Simulation summary

| Crystal | Symmetry | Case | experiment | Functional | Remark | Result |
|---|---|---|---|---|---|---|
| GeSi2C2Sn | P3m1 | neutral Si-on-Sn antisite, 24-atom host supercell, chemical potentials taken from the elemental phases | - | MS2 | doubtful: it includes the strain energy of another functional's geometry | formation energy -0.85 eV |
| Ni2AuSn intermetallic | Fm-3m | - | - | DFT-PBE | - | volume 14.9 Å³ per atom |
| SnSSe | C2/m | - | - | DFT (LDA) | - | volume 23.2 Å³ per atom |
| In2SbAs | P-4m2 | - | - | PBE+D3(BJ) | - | energy of mixing from InAs and InSb in the F-43m structure 20.44 meV/atom |
| Cu2Al3 | C2/m | (010) surface, 17.5 Å film | - | DFT-PBEsol | - | density of states within about 0.2 eV of the Fermi level 0.341 states/eV per atom |
| CaHF | F-43m | Ca-site Ba, substitution level 1/8 | - | PBE0@PBE | - | calculated widest gap near the Fermi level 6.327 eV; calculated gap between filled and empty levels 6.327 eV |
| NaZn13 intermetallic | Fm-3c | - | - | PBE+D3 | - | density of states within about 0.4 eV of the Fermi level 0.156 states/eV per atom |
| Si2CGe | P3m1 | - | - | DFT-PBE | - | density of states within about 0.2 eV of the Fermi level 0.249 states/eV per atom; mean Fermi velocity 5.515 10⁵ m/s |
| Zn2SeTe(11-20) surface | P3m1 | 4.2 Å slab | - | HSE06@PBE | - | electron affinity 2.80 eV |
| α-SnO | - | two-dimensional (2D) nanosheet, 2-layer stack | SnO (P4/nmm): optical gap 4.2 eV (nanostructure, 1 layer, electron energy-loss onset) | PBE+D3(BJ) | - | calculated band gap 1.03 eV |
| Nb(111) surface | - | 6.7 Å slab | work function 4.36 eV (bcc, single crystal, (111) face) | DFT-PBEsol | - | work function 3.71 eV |
| BeGeAsP | Pm | neutral Be-on-Ge antisite (site 2 of 2), 32-atom host supercell, chemical potentials taken from the elemental phases | - | rSCAN | doubtful: it includes the strain energy of another functional's geometry | formation energy 0.44 eV |
| hcp Ni(10-10) surface | - | 6.4 Å slab | Ni (Fm-3m): mean surface energy 1.86 J/m² | EAM (force field) | - | surface energy 1.75 J/m² |
| VOTe(100) surface | Cmmm | 12.8 Å slab | - | DFT-r2SCAN | - | work function 5.20 eV |
| cesium cadmium arsenide CsCd4As3 | R-3m | (11-20)-oriented surface, 4.5 Å slab | - | DFT-r2SCAN | - | electron affinity 2.43 eV |
| magnesium zinc oxide Mg2ZnO3 | Immm | (010)-oriented surface, 6.3 Å slab | - | DFT (LDA) | - | electron affinity 2.98 eV |